First-principles data

DFT-r2SCAN predicts that HfScO (space group P4/nmm) has a mean atomic volume of 14.9 A^3/atom.
DFT (LDA) gives Sn2Rh (space group Fm-3m) a mean atomic volume of 20.6 A^3/atom. Experiment gives Sn2Rh (I4/mcm) a volume of 19.37 Å³/atom (diffraction).